Ba6NiZn (No. 163) | PET-OMat-S (machine-learned potential) | c44 4.57 GPa | Poisson's ratio (Hill) 0.299 | polycrystalline longitudinal sound velocity 2.125 km/s | polycrystalline shear wave velocity 1.138 km/s | Debye temperature from elastic wave velocities 101.6 K
Ta5W2 (No. 166) | PET-MAD-S 1.6 (machine-learned potential) | c44 42.17 GPa | Poisson's ratio (Hill) 0.362 | polycrystalline longitudinal sound velocity 3.587 km/s | polycrystalline shear wave velocity 1.667 km/s | Debye temperature from elastic wave velocities 215.8 K
Ba4As2O (No. 107) | MACE-MPA-0 (machine-learned potential) | c44 13.71 GPa | Poisson's ratio (Hill) 0.280 | polycrystalline longitudinal sound velocity 3.399 km/s | polycrystalline shear wave velocity 1.878 km/s | Debye temperature from elastic wave velocities 192.2 K
SmSnO (No. 129) | MACE-MPA-0 (machine-learned potential) | c44 12.74 GPa | Poisson's ratio (Hill) 0.330 | polycrystalline longitudinal sound velocity 3.627 km/s | polycrystalline shear wave velocity 1.829 km/s | Debye temperature from elastic wave velocities 218.0 K
Hf2VPt (No. 123) | PBEsol (remark: doubtful: differences from other cells or methods may come from unequal k-meshes, smearings or other settings) | c44 77.09 GPa
Cs4RbKAs2 (P-62m) | PET-OMat-S (machine-learned potential) | c44 3.94 GPa | Poisson's ratio (Hill) 0.384 | polycrystalline longitudinal sound velocity 1.908 km/s | polycrystalline shear wave velocity 0.828 km/s | Debye temperature from elastic wave velocities 76.78 K
W5Mn3 (No. 123) | PET-OMat-S (machine-learned potential) | c44 75.83 GPa | Poisson's ratio (Hill) 0.367 | polycrystalline longitudinal sound velocity 4.276 km/s | polycrystalline shear wave velocity 1.962 km/s | Debye temperature from elastic wave velocities 270.9 K
L12 ZrIr3 (No. 221) | PBEsol | c44 220.5 GPa | Poisson's ratio (Hill) 0.266 | polycrystalline longitudinal sound velocity 5.358 km/s | polycrystalline shear wave velocity 3.026 km/s | Debye temperature from elastic wave velocities 404.3 K
KMg4As3 (R-3m) | MACE-MPA-0 (machine-learned potential) | c44 14.68 GPa | Poisson's ratio (Hill) 0.279 | polycrystalline longitudinal sound velocity 4.372 km/s | polycrystalline shear wave velocity 2.423 km/s | Debye temperature from elastic wave velocities 271.8 K
Sr5CaLi4 (No. 123) | PET-OMat-S (machine-learned potential) | c44 8.82 GPa | Poisson's ratio (Hill) 0.285 | polycrystalline longitudinal sound velocity 3.142 km/s | polycrystalline shear wave velocity 1.722 km/s | Debye temperature from elastic wave velocities 166.9 K
Nb3MoC4 (No. 139), cell parameters taken from Zr3MoC4 | PET-MAD-S 1.6 (machine-learned potential) | c44 107.5 GPa | Poisson's ratio (Hill) 0.256 | polycrystalline longitudinal sound velocity 7.314 km/s | polycrystalline shear wave velocity 4.187 km/s | Debye temperature from elastic wave velocities 600.7 K
ZnCu2Ag (No. 123) | PET-OMat-S (machine-learned potential) | c44 59.99 GPa | Poisson's ratio (Hill) 0.358 | polycrystalline longitudinal sound velocity 4.256 km/s | polycrystalline shear wave velocity 1.999 km/s | Debye temperature from elastic wave velocities 278.5 K
Hf3Pt2NiSi3 (No. 156) | PET-OMat-S (machine-learned potential) | c44 72.74 GPa | Poisson's ratio (Hill) 0.284 | polycrystalline longitudinal sound velocity 4.723 km/s | polycrystalline shear wave velocity 2.592 km/s | Debye temperature from elastic wave velocities 328.6 K
ScPtCu2 (P4/mmm) | SevenNet-0 (machine-learned potential) (remark: doubtful: it relaxed to a cell whose proportions differ from the given one's by over 8%) | c44 37.91 GPa | Poisson's ratio (Hill) 0.367 | polycrystalline longitudinal sound velocity 3.869 km/s | polycrystalline shear wave velocity 1.773 km/s | Debye temperature from elastic wave velocities 241.8 K
Hf2ZrSiSe8 (No. 111) | SevenNet-0 (machine-learned potential) | c44 16.68 GPa | Poisson's ratio (Hill) 0.403 | polycrystalline longitudinal sound velocity 4.158 km/s | polycrystalline shear wave velocity 1.676 km/s | Debye temperature from elastic wave velocities 198.8 K
Ta3Si5C8 (No. 156) | MACE-MPA-0 (machine-learned potential) | c44 56.75 GPa | Poisson's ratio (Hill) 0.310 | polycrystalline longitudinal sound velocity 6.489 km/s | polycrystalline shear wave velocity 3.402 km/s | Debye temperature from elastic wave velocities 494.6 K
PtNi2Si4 (No. 166) | MACE-MPA-0 (machine-learned potential) | c44 82.69 GPa | Poisson's ratio (Hill) 0.338 | polycrystalline longitudinal sound velocity 5.864 km/s | polycrystalline shear wave velocity 2.902 km/s | Debye temperature from elastic wave velocities 403.0 K
Hf2Ta5 (I4/mmm) | MACE-MPA-0 (machine-learned potential) | c44 44.95 GPa | Poisson's ratio (Hill) 0.402 | polycrystalline longitudinal sound velocity 3.530 km/s | polycrystalline shear wave velocity 1.432 km/s | Debye temperature from elastic wave velocities 179.7 K
Ni2AuCuSn4 (No. 164) | PET-OMat-S (machine-learned potential) | c44 48.24 GPa | Poisson's ratio (Hill) 0.326 | polycrystalline longitudinal sound velocity 3.933 km/s | polycrystalline shear wave velocity 1.997 km/s | Debye temperature from elastic wave velocities 249.0 K
BaYMn4P4 (P4/mmm) | HSE06 (remark: doubtful) | c44 19.63 GPa | Poisson's ratio (Hill) 0.268 | polycrystalline longitudinal sound velocity 4.575 km/s | polycrystalline shear wave velocity 2.575 km/s | Debye temperature from elastic wave velocities 315.1 K
Ti2PtAl3 (No. 166) | MACE-MPA-0 (machine-learned potential) | c44 91.50 GPa | Poisson's ratio (Hill) 0.267 | polycrystalline longitudinal sound velocity 6.351 km/s | polycrystalline shear wave velocity 3.581 km/s | Debye temperature from elastic wave velocities 475.2 K
Y2Pd6In (No. 164) | PBEsol | c44 8.33 GPa | Poisson's ratio (Hill) 0.419
HgCdTe2 (P63mc) | PET-OMAD-S (machine-learned potential) | c44 8.74 GPa | Poisson's ratio (Hill) 0.379 | polycrystalline longitudinal sound velocity 2.762 km/s | polycrystalline shear wave velocity 1.219 km/s | Debye temperature from elastic wave velocities 125.9 K
titanium tritelluride (TiTe3) (No. 123) | MACE-MPA-0 (machine-learned potential) | c44 3.93 GPa | Poisson's ratio (Hill) 0.382
MnCN2 (P63/mmc) | PBEsol (remark: not the ground state) | c44 14.23 GPa | maximum atom-resolved spin moment 4.218 Bohr magnetons | Poisson's ratio (Hill) 0.334
CoSn (Pm-3m), on the lattice of CoAl | vdW-DF-cx | c44 175.3 GPa | Poisson's ratio (Hill) 0.385 | polycrystalline longitudinal sound velocity 7.103 km/s | polycrystalline shear wave velocity 3.068 km/s | Debye temperature from elastic wave velocities 459.5 K
Mg6OsS6O2 (No. 139) | PET-OMat-S (machine-learned potential) | c44 36.84 GPa | Poisson's ratio (Hill) 0.244 | polycrystalline longitudinal sound velocity 6.026 km/s | polycrystalline shear wave velocity 3.506 km/s | Debye temperature from elastic wave velocities 449.6 K
ScPtCuSn (No. 216) | PBEsol | c44 68.28 GPa | Poisson's ratio (Hill) 0.408
Ga4SiC4 (No. 186) | SevenNet-l3i5 (machine-learned potential) | c44 75.32 GPa | Poisson's ratio (Hill) 0.260 | polycrystalline longitudinal sound velocity 6.994 km/s | polycrystalline shear wave velocity 3.984 km/s | Debye temperature from elastic wave velocities 574.8 K
TiSn3S8 (No. 156) | SevenNet-l3i5+D3(BJ) (machine-learned potential) | c44 8.38 GPa | Poisson's ratio (Hill) 0.277
EuMg2Ag4 (No. 139) | SevenNet-0 (machine-learned potential) | c44 14.36 GPa | Poisson's ratio (Hill) 0.362 | polycrystalline longitudinal sound velocity 3.350 km/s | polycrystalline shear wave velocity 1.559 km/s | Debye temperature from elastic wave velocities 187.7 K
hexagonal zinc telluride (No. 186) | Stillinger-Weber (force field) | c44 18.49 GPa | Poisson's ratio (Hill) 0.327 | polycrystalline longitudinal sound velocity 3.719 km/s | polycrystalline shear wave velocity 1.888 km/s | Debye temperature from elastic wave velocities 206.5 K [experiment: ZnTe (F-43m): Poisson's ratio 0.3 (isotropic average of measured elastic constants), longitudinal speed of sound 3.8 km/s (298 K), Debye temperature 225 K (from low-temperature elastic constants, on a single crystal)]